First-principles data

Formula; Symmetry; System; Theory; Remark; Result; measured
ZnMg2O3; Immm; (001)-oriented surface, d_slab = 17.9 Å; PBEsol; -; electron affinity χ 2.87 eV; -
GaS; R-3m; sheet, 1-layer slab; PBE+D3(BJ); -; electron affinity χ 3.84 eV; -
Fe2AsCl; P4mm; sheet, 1-layer slab; PBE+D3(BJ); -; E_f 0.00 eV per atom; -
Cu3Pt; Pm-3m; Rh substituting for Cu, 1 in 24; PBE; -; "length of lattice vector a 3.736 angstrom; average distance from the dopant site to its 12 nearest neighbors 2.661 angstrom; ΔV/V (per-atom volumes) 0.666 %"; -
Pb4Te3S; Pm-3m; -; r2SCAN; -; maximum phonon frequency at Γ (simulation cell) 84.17 1/cm; -
rock-salt PbSe; Fm-3m; (110)-oriented surface, d_slab = 11.0 Å; r2SCAN; -; "mean NN distance 2.967 angstrom; separation of the film's two opposite outermost atomic planes 8.580 angstrom; minimum interatomic distance 2.922 angstrom"; -
Sn2ScSbSe5; P3m1; -; rVV10; -; "elastic stiffness coefficient c44 24.13 GPa; maximum phonon frequency at Γ (simulation cell) 233.6 1/cm; Poisson's ratio (Hill) 0.276"; -
PtTe; R-3m; sheet, 1-layer slab; PBE+SOC; -; calculated energy gap 0.00 eV; bulk PtTe (R-3m): band gap = 0 eV (a metal, no gap)
Ga3AsSb2; Imm2; -; PET-MAD-S 1.6 (machine-learned potential); -; E_f -0.29 eV per atom; -
TaNbP4; Cm; neutral Nb vacancy, 36-atom cell, from the pure elements; PET-OMAD-S (machine-learned potential); -; formation enthalpy 5.23 eV; -
zinc-blende Si0.5Ge0.5; -; (110)-oriented surface, hydrogen-terminated film, 11.7 Å thick; r2SCAN; -; ionisation energy 4.59 eV; -
ordered SnS1.25Te0.5Se0.25; Cm; -; PBEsol; -; "electronic DOS in a window of about ±0.4 eV centered on the Fermi energy 0.187 states/eV per atom; energy of mixing ΔE_mix (reference states: Sn4S5Se3 and Sn4S5Te3, both in space group R3m) -1.411 meV atom⁻¹"; -
VHfTe4; P2/m; sheet, 1-layer slab; r2SCAN; -; E_vac − EF 5.09 eV; -
AlGa2PAs2; Imm2; -; PBEsol; -; calculated energy gap 1.27 eV; -
Mo; -; (110)-oriented surface, d_slab = 4.5 Å; r2SCAN; -; electronic DOS in a window of about ±0.2 eV centered on the Fermi energy 0.964 states/eV per atom; -
ordered InP0.75As0.25; Cm; (010)-oriented surface, d_slab = 6.3 Å; HSE06@PBE; -; ionisation energy 5.79 eV; -
ordered Sr0.5Ca0.5Zn2P2; C2/m; -; r2SCAN+D3(BJ)-ATM; -; V/N 19.5 Å3/atom; -
GaIn2; Fmmm; (010)-oriented surface, d_slab = 9.5 Å; PW91; -; E_vac − EF 3.79 eV; -
CaF2; I4/mmm; O on the F site (O_F), 12.5% O-doped, under -2% (001) epitaxial strain; PBEsol; -; "total magnetic moment per cell 1 μ_B; highest spin magnetic moment among all atomic sites 0.672 μ_B"; -
L10 NiFe; P4/mmm; (110)-oriented surface, d_slab = 3.5 Å; AM05; -; "electronic DOS in a window of about ±0.2 eV centered on the Fermi energy 0.995 states/eV per atom; spin polarisation in the vicinity of the Fermi level -64.32 %; highest spin magnetic moment among all atomic sites 2.880 μ_B"; -
L12 Au3Pd; Pm-3m; neutral interstitial N atom (N_i), Au-rich case, periodic cell with 32 atoms; PBE; -; formation enthalpy 3.51 eV; -
ordered Hf0.5Zr0.5Si0.5Ge0.5O4; P2; -; PBE; -; "volumetric mass density 5.669 g/cm3; mean NN distance 1.879 angstrom; length of lattice vector a 5.385 angstrom; cell length b 5.389 angstrom; c-axis lattice parameter 5.702 angstrom; cell angle beta (conventional cell) 118.1 deg"; -
Ga2NbScSb2; Amm2; (010)-oriented surface, d_slab = 3.9 Å; PBE; doubtful: it includes the strain energy of another functional's geometry; surface energy γ 0.98 J m-2; -
CsBr; I4/mmm; S substituting for Br, under -1.5% of biaxial strain in the (001) plane, 1 in 16; HSE06; -; "calculated max. energy gap near EF 2.570 eV; calculated highest occupied to lowest unoccupied eigenvalue gap 1.907 eV; total magnetic moment per cell 1 μ_B; highest spin magnetic moment among all atomic sites 0.508 μ_B"; undoped CsBr (Pm-3m): band gap = 7.3 eV
cubic SrF2; Fm-3m; (111)-oriented surface, d_slab = 13.5 Å; HSE06@PBE; -; calculated energy gap 8.34 eV; -
VScSi4; F222; -; PET-OMat-S (machine-learned potential); -; V/N 14.5 Å3/atom; -
HfSnS4; Pc; (010) surface, 18.9 Å film; PBEsol; -; ionisation energy 6.01 eV; -
CdAs; Pbca; (010)-oriented surface, d_slab = 11.7 Å; PBEsol; -; electron affinity χ 4.20 eV; -
SnGeSSe3; P3m1; Bi substituting for Se (site 3 of 3), 1 in 12; PBE+D3; doubtful: this method may have relaxed the cell to another structure than the given one; ΔE_sub -0.05 eV; -
CuAuTi2Si4; P-4m2; Ta on the Ti site (Ta_Ti), substituted fraction x = 1/8; r2SCAN+SOC; -; electronic DOS in a window of about ±0.4 eV centered on the Fermi energy 0.380 states/eV per atom; -
HfZr2TiO8; P-42m; V substituting for Zr, 1 in 4; PBE; -; "total magnetic moment per cell 1 μ_B; highest spin magnetic moment among all atomic sites 1.075 μ_B"; -
ordered Ba0.5Sr0.5Hf0.5Zr0.5O3; C2/c; -; r2SCAN; -; "mean separation ⟨d⟩ between hafnium and its 6 closest neighbors 2.077 angstrom; mean separation ⟨d⟩ between zirconium and its 6 closest neighbors 2.102 angstrom"; -